Simulation summary

## MgThC in P4/nmm, no. 129, (111) facet
DFT (r2SCAN) results
work function: 2.72 eV

## GaHg₂AgS₄ in I4̄2m, no. 121, (101) facet
DFT (r2SCAN) results
surface energy: 0.29 J/m²

## KAgNi2F6 in P4/mmm
r2SCAN+U results
magnetic moment: 0.00 μB per atom

## BiZr₈ in I4/mmm, no. 139
DFT (r2SCAN) results
mass that the first step takes up as H2: 0.54 %

## Al₂CTe in I4̄2d, no. 122
diffusion Monte Carlo on cohesion (with LDA's fixed nodes, against r2SCAN+rVV10) results
correction by diffusion Monte Carlo to the cohesive energy: -0.12 eV per atom

## Mn₂CaO₄ in Pbcm, no. 57
r2SCAN+U results
bulk modulus: 127 GPa

## Y2GeTe in R-3m
DFT (r2SCAN) results
density: 5.65 g/cm³
energy above competing phases: -34 meV/atom
cohesive energy: 5.02 eV/atom
states at Fermi level: 0.10 per eV per atom

## YTiO3F in C2/m
DFT (r2SCAN) results
magnetic moment: 0.00 μB per atom

## Ni₇Mg₂ in C2/m, no. 12, (401̄) facet
DFT (r2SCAN) results
surface energy: 1.93 J/m²

## OsTi₁₀Sb₅ in I422, no. 97, (100) facet
DFT (r2SCAN) results
surface energy: 1.51 J/m²

## Dy2Al3Si2 in C2/m
DFT (r2SCAN) results
logarithmic mean energy of the phonons that couple in r2SCAN: 22.0 meV
product of λ and the phonons' mean square energy in r2SCAN: 207 meV²

## Fe8Co2Ga in C2/m, (601) surface
DFT (r2SCAN) results
surface energy: 2.42 J/m²

## SrV2O5 in Pmmn
DFT (r2SCAN) results
bulk modulus: 71 GPa

## GeI₂Br₂ in C2/c, no. 15, (100) facet
r2SCAN+rVV10 results
surface energy: 0.10 J/m²

## ScAl3N4 in Amm2
DFT (r2SCAN) results
volume: 11.4 Å³ per atom

## Hf2Co in Fd-3m
DFT (r2SCAN) results
formation energy: -0.19 eV per atom

## OsCa₃LiO₆ in R3̄c, no. 167
DFT (r2SCAN) results
formation energy: -2.52 eV per atom

## Ti4Zn2O in Fd-3m
DFT (r2SCAN) results
shear modulus: 72 GPa
Young's modulus: 187 GPa

## Mn₈Si₂B₃ in Pmmn, no. 59
r2SCAN+DMFT at 600 K with a fixed double counting, paramagnetic results
paramagnet's gap by DMFT: 0.0 eV
largest instantaneous local moment along one axis by DMFT: 2.82 μB
lasting local moment by DMFT: 2.35 μB

## Al₂CoMn₂B₂ in Cmmm, no. 65, (061) facet
DFT (r2SCAN) results
work function: 4.69 eV

## TaWB2 in Amm2
a learned potential, Reuss's bound at 300 K, on a structure that the potential relaxed and DFT didn't results
Reuss bulk modulus at 300 K by a learned potential: 315.0 GPa
experiment: Ta0.5W0.5B (alloy, Cmcm): bulk modulus = 337 GPa (radial X-ray diffraction in a diamond-anvil cell)

## IrNiO₄ in P2/c, no. 13
DFT (r2SCAN) results
formation energy: -0.91 eV per atom

## PtSr₂B₁₀ in Pbam, no. 55
DFT (r2SCAN) results
formation energy: -0.51 eV per atom

## MoAg₃Se₄ in P4̄3m, no. 215
r2SCAN+rVV10 results
density: 5.27 g/cm³
energy above competing phases: 201 meV/atom
cohesive energy: 3.45 eV/atom
states at Fermi level: 0.42 per eV per atom